LaO(OH) (lanthanum oxyhydroxide) in No. 186 by r2SCAN+rVV10 → ΔHf -2.70 eV/atom
CsIn4S5 in C2/m by r²SCAN → net spin moment 0.00 μ_B/atom
Bi3 Cl1 F2 O3 in No. 39 by PBE → theoretical density 7.93 g/cc, energy relative to competing phases 8 meV per atom, cohesion energy 3.91 eV/atom
Cu1 Mg4 Ni2 O8 in No. 2 by r²SCAN → largest atomic magnetic moment 1.65 μ_B, magnetisation μ0M 0.00 T, min(E_non-FM) − EFM -4.7 meV per magnetic atom
As2 Te2 Ti3 in No. 166 by r2SCAN+rVV10 → energy relative to competing phases 31 meV per atom, total density of states (TDOS) at EF 0.53 per eV per atom
K2TeO3 in P31m by HSE06 → average volume per atom 19.7 Å³ per atom; vs experimental value: K2TeO3 (P-3): volume 20.11 Å³/atom (diffraction)
Ni2 O5 Sr2 in No. 55 by r2SCAN+U → largest atomic magnetic moment 1.18 μ_B, magnetisation μ0M 0.21 T, absolute value of the spin polarization at EF 99 %, min(E_non-FM) − EFM 21 meV per magnetic atom
Ag1 Cu1 S3 Si1 in No. 9 by r2SCANh → calculated electronic band gap 2.45 eV